PET-OMat-S (machine-learned potential) predicts that rhombohedral ordered Ga₀.₅Al₀.₅P₀.₅Sb₀.₅ (R3m) has a formation energy from the elements of -0.22 eV/atom.
WC predicts that trigonal HgZn₂S₂Se (P3m1) (remark: doubtful: it includes the strain energy of another functional's geometry) has a formation energy from the elements of -0.52 eV/atom.
LDA predicts that β-Si₃N₄ (remark: doubtful: it includes the strain energy of another functional's geometry) has a formation energy from the elements of -1.40 eV/atom. In experiments on it, the formation enthalpy is -828 kJ/mol (powder, 298.15 K, fluorine combustion calorimetry).
PBEsol gives hexagonal Al₂CO (P6̄m2) a formation energy from the elements of -1.25 eV/atom.
LDA gives eta-Zr₄Ru₂N (remark: doubtful: it includes the strain energy of another functional's geometry) a formation energy from the elements of -1.02 eV/atom.
PBEsol predicts that monoclinic ordered Mg₀.₆Zn₀.₄O (C2/m) has a formation energy from the elements of -2.22 eV/atom.
PET-OMat-S (machine-learned potential) predicts that CoCu (P63/mmc) has a formation energy from the elements of 0.14 eV/atom.
PBE gives orthorhombic Cu₆AlSn (Pmm2) a formation energy from the elements of -0.08 eV/atom.
AM05 gives Cu2O (Pn-3m) a formation energy from the elements of -0.28 eV/atom. Experiment gives it a formation enthalpy of -168.6 kJ/mol (cubic).
r2SCAN+D3(BJ) gives Al3PAs2 (P3m1) (remark: doubtful: it includes the strain energy of another functional's geometry) a formation energy from the elements of -0.64 eV/atom.
MACE-MPA-0 (machine-learned potential) predicts that rhombohedral ScGaBiAlO₆ (R3) has a formation energy from the elements of -2.47 eV/atom.
PBE gives rhombohedral CdSnS₃ (R3̄) a formation energy from the elements of -0.43 eV/atom.
PBE gives rhombohedral ordered LiTa₀.₅Nb₀.₅O₃ (R3) (remark: doubtful: it includes the strain energy of another functional's geometry) a formation energy from the elements of -2.67 eV/atom.
PET-MAD-S 1.6 (machine-learned potential) predicts that HfZrSi2 (Pmc21) has a formation energy from the elements of -0.92 eV/atom.
LDA gives NaCl-type ScS (remark: doubtful: it includes the strain energy of another functional's geometry) a formation energy from the elements of -2.14 eV/atom. Experimentally, it has a formation enthalpy of -413 kJ/mol (powder, 298 K, mass-loss Knudsen effusion).
LDA predicts that MgZn2-type BaMg₂ has a formation energy from the elements of -0.11 eV/atom. As measured, it has a formation enthalpy of -6.4 kJ/mol, or -0.022 eV/atom (Laves phase).